Calculated properties

| formula | space group | system | lab value | functional | remark | result |
|---|---|---|---|---|---|---|
| HfTa$_{5}$Mo$_{4}$ intermetallic | P4/mmm, no. 123 | (101) surface, thickness t = 12.6 Å | - | HISS | - | density of states N(E) averaged over approximately E$_{F}$ ± 0.2 eV 0.700 states/eV per atom |
| AuCuSn2 | R-3 | Co substituting for Cu (next to 1 Au, 1 Cu and 6 Sn), 1 in 6 | - | DFT (r2SCAN) | - | density of states N(E) averaged over approximately E$_{F}$ ± 0.4 eV 0.362 states/eV per atom |
| VRuO3 | P-1 | (010) surface, 8.5 Å film | - | hybrid DFT (HSE06) | doubtful: the run may have ended in a false, metastable or unconverged electronic or spin state | valence band maximum below the vacuum level 5.05 eV |
| Ta$_{5}$Cu$_{4}$Ge$_{4}$ (tantalum copper germanide) | I4/m, no. 87 | - | - | r2SCAN+SOC | doubtful: it includes the strain energy of another functional's geometry | ΔE$_{f}$ -0.28 eV/atom |
| Ti$_{3}$HfCN$_{3}$ | Amm2, no. 38 | neutral C self-interstitial, 32-atom supercell | - | hybrid DFT (HSE06) | - | density of states N(E) averaged over approximately E$_{F}$ ± 0.4 eV 0.266 states/eV per atom |
| SrIrSi (strontium iridium silicide) | P4/nmm, no. 129 | - | - | DFT (LDA) | - | calculated bandgap 0.00 eV |
| InGaAlSb3 | P3m1 | Pb substituting for In (site 1 of 2), 1 in 6 | - | hybrid DFT (HSE06) | doubtful: it includes the strain energy of another functional's geometry | substitutional energy 1.34 eV |
| Zn3SSeTe | Imm2 | - | - | r2SCAN+D3(BJ) | - | calculated bandgap 1.62 eV |
| RbGaBr$_{6}$ (rubidium gallium bromide) | P1, no. 1 | - | - | DFT-PBEsol | - | direction-averaged optical dielectric constant 3.167; directionally averaged long-wavelength refractive index 1.780 |
| CoPd$_{2}$ intermetallic | Immm, no. 71 | - | - | BEEF-vdW | - | density of states N(E) averaged over approximately E$_{F}$ ± 0.2 eV 1.055 states/eV per atom; average electron speed at the Fermi level 2.938 10⁵ m/s; spin polarization ratio near the Fermi energy -75.96 %; shear modulus (VRH average) 65.07 GPa; Young's modulus (Voigt–Reuss–Hill average) 171.5 GPa; maximum local spin moment 2.078 Bohr magnetons |
| TaNb$_{3}$As$_{2}$P$_{2}$ | C2, no. 5 | Pb atom occupying an As lattice site (site 2 of 2), 1/8 substitution | - | r2SCAN+rVV10 | - | density of states N(E) averaged over approximately E$_{F}$ ± 0.4 eV 0.336 states/eV per atom |
| copper germanium sulfide | Fdd2, no. 43 | Se atom occupying a S lattice site (site 1 of 3), 1/12 substitution | undoped Cu2GeS3 (Cc): band gap 1.65 eV (powder, 295 K, quantum-efficiency edge) | GW (G0W0@r2SCAN) | - | calculated largest energy gap near the Fermi level 0.418 eV; calculated highest occupied to lowest unoccupied eigenvalue gap 0.418 eV |
| Sc$_{3}$Zr intermetallic | P-6m2, no. 187 | - | - | hybrid DFT (HSE06) | - | density of states N(E) averaged over approximately E$_{F}$ ± 0.2 eV 1.504 states/eV per atom; average electron speed at the Fermi level 2.443 10⁵ m/s |
| Y$_{3}$Ag$_{2}$Al intermetallic | P4/mmm, no. 123 | (110) surface, thickness t = 10.1 Å | - | SOGGA | - | calculated bandgap 0.00 eV |
| Li$_{2}$AcBS$_{4}$ | I-42m, no. 121 | (100) surface, thickness t = 12.6 Å | - | r2SCAN+D3(BJ)-ATM | - | specific surface energy 0.94 J/m^2 |
| Ba$_{2}$RhNi intermetallic | R3m, no. 160 | - | - | HISS | - | density of states N(E) averaged over approximately E$_{F}$ ± 0.2 eV 0.451 states/eV per atom; spin polarization ratio near the Fermi energy -51.66 %; maximum local spin moment 0.672 Bohr magnetons |